Computed values

[DFT (PBEsol)] Ga4AlP3As2 (Imm2, No. 44) (remark: without LO-TO splitting): ω_max(Γ) = 430 cm⁻¹
[HSE06 hybrid DFT] ZnSb2O6 (C2/m): calculated Eg (direct) = 2.690 eV, hole eff. mass (directional harmonic avg.) = 3.777 mₑ; vs measured: ZnSb2O6 (P42/mnm): optical gap = 3.38 eV (the weak onset of a forbidden direct transition, at an unstated temperature, from a Tauc plot, on a single crystal)